NbCrS2O10 (P4, no. 75), under uniaxial strain of +1% in the [100] direction / PBEsol / largest atomic spin magnetic moment: 2.455 μB / total energy per atom referenced to zero strain: 0.539 meV atom⁻¹ / longitudinal stress in uniaxial tension (+) or compression (−): 2.245 GPa
ilmenite-type SnMnO3, under uniaxial strain of +1.5% in the [1-100] direction / PBEsol / largest atomic spin magnetic moment: 4.305 μB / total energy per atom referenced to zero strain: 1.309 meV atom⁻¹ / longitudinal stress in uniaxial tension (+) or compression (−): 2.454 GPa
Mn3ZrCa4O12 (Amm2, no. 38) / r²SCAN / largest atomic spin magnetic moment: 2.760 μB
TlMnFeF6 (C2/c) / PBE+U / largest atomic spin magnetic moment: 4.660 μB
Fe2K4Rb2O5 (C2/m, no. 12) / PBE+U / largest atomic spin magnetic moment: 3.650 μB
CoKGe2O6 (C2/c, no. 15) / r²SCAN / largest atomic spin magnetic moment: 3.030 μB
α-quartz-type FePO4, (11-20) in-plane biaxial strain of -1% / PBEsol (remark: not the ground state) / largest atomic spin magnetic moment: 3.960 μB / total energy per atom referenced to zero strain: 0.749 meV atom⁻¹ / mean in-plane stress σ_∥ (positive = tensile): -0.507 GPa; vs observed: FePO4 (Pnma): ordered moment = 4.15 μB (for Fe, at 2 K, by neutron diffraction, on a powder)
MoPtPb2F12 (C2/m, no. 12) / PBE / largest atomic spin magnetic moment: 1.670 μB
GdN (Fm-3m, no. 225), ε_biax = +1% in the (110) plane, all other strains zero / r2SCAN+D3(BJ) / largest atomic spin magnetic moment: 6.791 μB; vs observed: GdN (Fm-3m): ordered moment = 7 μB (film, 79.4 nm, for Gd, SQUID saturation magnetisation)
beta-CoCsO2 / PBE+U / largest atomic spin magnetic moment: 2.830 μB; vs observed: ordered moment = 2.628 μB (for Co, 300 K, neutron powder diffraction)
ZnCuCe (Imm2, no. 44) / PBE (remark: doubtful) / largest atomic spin magnetic moment: 0.555 μB
TiCoLi2O4 (P2/m, no. 10) / PBE / largest atomic spin magnetic moment: 0.938 μB